Relaxed structures from a DFT study of 2H-MoTe2 (P63/mmc) with S on 1% of the Te sites (2.6×10²⁰ cm⁻³); bulk layered crystal, periodic array of neutral dopants, at the undoped r2SCAN+rVV10 lattice

They can include metastable forms, forms that only their symmetry keeps from distorting, and reference structures, such as a clean host or a free molecule. Many lattices were held, and may come from another functional.

A doped cell (50 Mo, 1 S and 99 Te atoms), relaxed in r2SCAN+rVV10 on the undoped crystal's lattice:
150
Lattice="0 0 -14.1809 8.8555 -15.3382 0 -8.8555 -15.3382 0" pbc="T T T"
Te 0 -26.582 -12.429
Te -1.771 -23.521 -12.429
Te 1.771 -23.521 -12.429
Te -3.543 -20.451 -12.432
Te 0 -20.452 -12.432
Te 3.543 -20.451 -12.432
Te -5.315 -17.382 -12.429
Te -1.772 -17.383 -12.432
Te 1.772 -17.383 -12.432
Te 5.315 -17.382 -12.429
Te -7.08 -14.318 -12.429
Te -3.544 -14.315 -12.429
Te 0 -14.315 -12.432
Te 3.544 -14.315 -12.429
Te 7.08 -14.318 -12.429
Te -5.315 -11.249 -12.428
Te -1.772 -11.249 -12.431
Te 1.772 -11.249 -12.431
Te 5.315 -11.249 -12.428
Te -3.543 -8.181 -12.431
Te 0 -8.18 -12.433
Te 3.543 -8.181 -12.431
Te -1.771 -5.112 -12.431
Te 1.771 -5.112 -12.431
Te 0 -2.043 -12.428
Mo 0 -28.631 -10.641
Mo -1.77 -25.565 -10.63
Mo 1.77 -25.565 -10.63
Mo -3.542 -22.497 -10.634
Mo 0 -22.497 -10.634
Mo 3.542 -22.497 -10.634
Mo -5.314 -19.428 -10.634
Mo -1.771 -19.429 -10.636
Mo 1.771 -19.429 -10.636
Mo 5.314 -19.428 -10.634
Mo -7.085 -16.359 -10.63
Mo -3.543 -16.36 -10.634
Mo 0 -16.36 -10.636
Mo 3.543 -16.36 -10.634
Mo 7.085 -16.359 -10.63
Mo -5.315 -13.294 -10.63
Mo -1.772 -13.293 -10.634
Mo 1.772 -13.293 -10.634
Mo 5.315 -13.294 -10.63
Mo -3.543 -10.226 -10.634
Mo 0 -10.226 -10.635
Mo 3.543 -10.226 -10.634
Mo -1.771 -7.158 -10.635
Mo 1.771 -7.158 -10.635
Mo 0 -4.089 -10.634
Te 0 -26.596 -8.833
Te -1.77 -23.52 -8.836
Te 1.77 -23.52 -8.836
Te -3.542 -20.451 -8.838
Te 0 -20.451 -8.839
Te 3.542 -20.451 -8.838
Te -5.314 -17.382 -8.836
Te -1.771 -17.384 -8.839
Te 1.771 -17.384 -8.839
Te 5.314 -17.382 -8.836
Te -7.093 -14.311 -8.833
Te -3.543 -14.316 -8.836
Te 0 -14.316 -8.838
Te 3.543 -14.316 -8.836
Te 7.093 -14.311 -8.833
Te -5.314 -11.248 -8.834
Te -1.771 -11.248 -8.838
Te 1.771 -11.248 -8.838
Te 5.314 -11.248 -8.834
Te -3.542 -8.18 -8.838
Te 0 -8.18 -8.839
Te 3.542 -8.18 -8.838
Te -1.771 -5.113 -8.838
Te 1.771 -5.113 -8.838
Te 0 -2.044 -8.834
Te 0 -22.506 -5.353
Te -1.772 -19.429 -5.351
Te 1.772 -19.429 -5.351
Te -3.55 -16.356 -5.353
Te 0 -16.36 -5.351
Te 3.55 -16.356 -5.353
Te -1.739 -25.61 -5.33
Te 1.739 -25.61 -5.33
Te -3.535 -22.506 -5.347
Te 3.535 -22.506 -5.347
Te -5.319 -19.417 -5.347
Te 5.319 -19.417 -5.347
Te -7.109 -16.31 -5.33
Te 7.109 -16.31 -5.33
Te -5.37 -13.298 -5.33
Te -1.784 -13.294 -5.347
Te 1.784 -13.294 -5.347
Te 5.37 -13.298 -5.33
Te -3.555 -10.233 -5.347
Te 0 -10.227 -5.346
Te 3.555 -10.233 -5.347
Te -1.773 -7.157 -5.346
Te 1.773 -7.157 -5.346
Te 0 -4.075 -5.347
S 0 -28.631 -4.947
Mo -1.759 -23.531 -3.552
Mo 1.759 -23.531 -3.552
Mo -3.542 -20.451 -3.556
Mo 0 -20.456 -3.555
Mo 3.542 -20.451 -3.556
Mo -5.318 -17.367 -3.552
Mo -1.775 -17.381 -3.555
Mo 1.775 -17.381 -3.555
Mo 5.318 -17.367 -3.552
Mo -3.559 -14.32 -3.552
Mo 0 -14.316 -3.556
Mo 3.559 -14.32 -3.552
Mo -1.778 -11.248 -3.552
Mo 1.778 -11.248 -3.552
Mo -3.546 -8.186 -3.552
Mo 0 -8.18 -3.551
Mo 3.546 -8.186 -3.552
Mo -1.768 -5.107 -3.552
Mo 1.768 -5.107 -3.552
Mo 0 -26.682 -3.517
Mo -7.167 -14.268 -3.517
Mo 7.167 -14.268 -3.517
Mo -5.32 -11.252 -3.54
Mo 5.32 -11.252 -3.54
Mo 0 -2.037 -3.54
Te -3.537 -22.5 -1.761
Te 0 -22.5 -1.754
Te 3.537 -22.5 -1.761
Te -5.314 -19.422 -1.761
Te -1.771 -19.429 -1.759
Te 1.771 -19.429 -1.759
Te 5.314 -19.422 -1.761
Te -3.545 -16.359 -1.754
Te 0 -16.36 -1.759
Te 3.545 -16.359 -1.754
Te -1.777 -13.296 -1.761
Te 1.777 -13.296 -1.761
Te 0 -10.228 -1.757
Te -1.773 -7.157 -1.757
Te 1.773 -7.157 -1.757
Te -1.762 -25.572 -1.749
Te 1.762 -25.572 -1.749
Te -7.088 -16.348 -1.749
Te 7.088 -16.348 -1.749
Te -5.325 -13.297 -1.749
Te 5.325 -13.297 -1.749
Te -3.543 -10.226 -1.749
Te 3.543 -10.226 -1.749
Te 0 -4.089 -1.749
Te 0 -28.631 -1.613
